Computed values

With vdW-DF-cx, we obtain for KO3Br in R3m (+3.6% biaxial strain in the (0001) plane) a total energy per atom referenced to zero strain of 6.001 meV/atom and an average in-plane normal stress (+ tensile, − compressive) of 1.511 GPa.
With DFT-PBEsol, we obtain for ε-NTa in P-62m, No. 189 (pressure: 3 GPa) a near-Fermi-level density of states (DOS, window half-width ≈ 0.2 eV) of 0.094 states/eV per atom, a Drude ħω_p (rms average over x, y and z) of 3.288 eV, an unscreened plasma energy in the basal plane of 3.287 eV, an intraband plasma energy for polarisation parallel to the c axis of 3.289 eV, an orientationally averaged ρλ figure of merit of 34.23 10⁻¹⁶ Ω m² and an in-plane ρλ product of 33.21 10⁻¹⁶ Ω m².
With DFT-PBE, we obtain for Cl3HNa4 in Pm-3m, No. 221 (remark: doubtful) a harmonic average of the effective mass of holes over crystal directions of 4.493 m_e.
In the lab, BePd (Pm-3m) shows a volume of 11.13 Å³/atom (diffraction). Calculations on B2 BePd in Pm-3m with PET-OMAD-S (machine-learned potential) yield a V/N of 11 A^3/atom.
Calculations on B1 BrCs with DFT-PBE (remark: doubtful) yield a harmonic average of the effective mass of holes over crystal directions of 1.667 m_e.
With PBE0@PBE, we obtain for BeCdSSe in P3m1, No. 156 (-2.25% (0001) biaxial strain) a calculated minimum direct energy gap of 2.369 eV.
With DFT-PBEsol, we obtain for O4SiTi in I-4m2, No. 119 a conduction-band effective mass of 3.59 m_e.
With PET-OMat-S (machine-learned potential), we obtain for BGaP2 in P-4m2 a softest optical mode frequency at q = 0 (negative if unstable) of 172.1 1/cm.
When CNNaO (R3m) is measured, the volume is 13.93 Å³/atom (diffraction). Calculations on CNNaO in R3m, No. 160 with DFT (LDA) yield a V/N of 13 A^3/atom.
Calculations on AlN2Sc in R-3m, No. 166 with r2SCAN+rVV10 yield a V/N of 10 A^3/atom.
Experimentally, SiTa2 (I4/mcm) has a formation enthalpy of -127 kJ/mol (298 K). With DFT-PBEsol, we obtain for SiTa2 in I4/mcm, No. 140 a formation energy per atom of -0.6 eV/atom.
With DFT (r2SCAN), we obtain for rock-salt SSr in Fm-3m, No. 225 (+1.5% biaxial strain in (001), no Poisson relaxation) (remark: doubtful) a conduction-band effective mass of 0.43 m_e.